DFT results

rhombohedral Cu3 K1 Te2 (R-3m) (no spin) was studied in HSE06+D3, where its enthalpy of formation equals -0.40 eV per atom.

monoclinic Cl2·2H2O (P2_1/c) was studied in r2SCAN+D4, where its enthalpy of formation equals -0.81 eV per atom.

Within DFT-PBE, GdPt (Pnma) is found to have an enthalpy of formation of -1.22 eV per atom. Experimentally, it has a formation enthalpy of -218.6 kJ/mol (powder, direct synthesis calorimetry).

triclinic Cu1 F5 Fe1 (P-1) was studied in r2SCAN+U, where its enthalpy of formation equals -2.27 eV per atom.

orthorhombic Au1 Ca1 Eu1 N1 (Cmcm) was studied in DFT-r2SCAN, where its enthalpy of formation equals -0.99 eV per atom.

orthorhombic Be1 C1 O3 (Ama2) was studied in DFT-PBE, where its enthalpy of formation equals -1.92 eV per atom. In the lab, Be1 C1 O3 (phase not stated) shows a formation enthalpy of -245 kcal/mol (298.15 K).

PdSe2I2Br4 (P-1) was studied in r2SCAN+rVV10, where its enthalpy of formation equals -0.18 eV per atom.

Within DFT-r2SCAN, rhombohedral Fe1 Mn2 Nb1 O6 (R3) is found to have an enthalpy of formation of -2.25 eV per atom.

tetragonal As1 Sc1 Y1 (I4/mmm) was studied in DFT-PBE, where its enthalpy of formation equals -1.03 eV per atom.

monoclinic Lu2 O9 Pm4 (Cm) was studied in DFT-r2SCAN, where its enthalpy of formation equals -3.72 eV per atom.

Within DFT-r2SCAN, MnNiBi (F-43m) is found to have an enthalpy of formation of -0.11 eV per atom.

hexagonal Ag1 Cl1 Cs2 Te1 (P6_3/mmc) was studied in DFT-r2SCAN, where its enthalpy of formation equals -1.37 eV per atom.

Within r2SCAN+U, monoclinic Co2 O5 Rb2 (C2/m) is found to have an enthalpy of formation of -1.15 eV per atom.

rhombohedral As1 Mn2 Na1 O6 (R3) was studied in DFT-r2SCAN, where its enthalpy of formation equals -1.82 eV per atom.

Within r2SCAN+U, monoclinic Cr1 Cu3 F12 (C2/c) is found to have an enthalpy of formation of -2.02 eV per atom.

Within DFT-r2SCAN, tetragonal Ag2 Hg1 O2 (P4_32_12) is found to have an enthalpy of formation of -0.27 eV per atom.

hexagonal K1 Pt1 Sb1 (P6_3/mmc) was studied in r2SCAN+rVV10, where its enthalpy of formation equals -0.41 eV per atom.

Within DFT-PBE, double perovskite AgBa2IO6 is found to have an enthalpy of formation of -1.44 eV per atom.

Within DFT-PBE, hexagonal Cu1 S6 Ta1 W2 (P6_3/mcm) is found to have an enthalpy of formation of -0.77 eV per atom.

ScZrSb (I4/mmm) was studied in DFT-r2SCAN, where its enthalpy of formation equals -0.84 eV per atom.

inverse perovskite Sm3SnN was studied in DFT-r2SCAN, where its enthalpy of formation equals -1.15 eV per atom.

Within r2SCAN+U, orthorhombic Cl3 Mn1 Na1 (Pnma) is found to have an enthalpy of formation of -1.81 eV per atom. In experiments on Cl3 Mn1 Na1 (R-3), the formation enthalpy is -214.5 kcal/mol (298 K, solution calorimetry).

tetragonal Pd1 Pt1 Si1 (I-4m2) was studied in DFT-PBE, where its enthalpy of formation equals -0.69 eV per atom.

orthorhombic Mg1 Pb4 Rb2 (Cmc2_1) was studied in DFT-PBE, where its enthalpy of formation equals -0.14 eV per atom.

Within r2SCAN+rVV10, trigonal Br1 Cl3 La4 Sn2 (P3m1) is found to have an enthalpy of formation of -1.88 eV per atom.

monoclinic Bi1 La1 Na2 Te4 (C2) was studied in r2SCAN+rVV10, where its enthalpy of formation equals -1.12 eV per atom.

Within r2SCAN+rVV10, hexagonal F3 Hg1 Rb1 (P6_3/mmc) is found to have an enthalpy of formation of -2.09 eV per atom.

Cs6AlSb3 (P63/m) was studied in DFT-PBE, where its enthalpy of formation equals -0.42 eV per atom.

Within r2SCAN+rVV10, orthorhombic Al1 Na1 O6 Pd2 (Cmcm) is found to have an enthalpy of formation of -1.47 eV per atom.

trigonal Li4 P2 S6 (P-31m) was studied in r2SCAN+rVV10, where its enthalpy of formation equals -1.03 eV per atom.

Within r2SCANh, triclinic B14 Be3 (P1) is found to have an enthalpy of formation of -0.01 eV per atom.

Within r2SCAN+rVV10, Zn2P2S6 (C2) is found to have an enthalpy of formation of -0.51 eV per atom.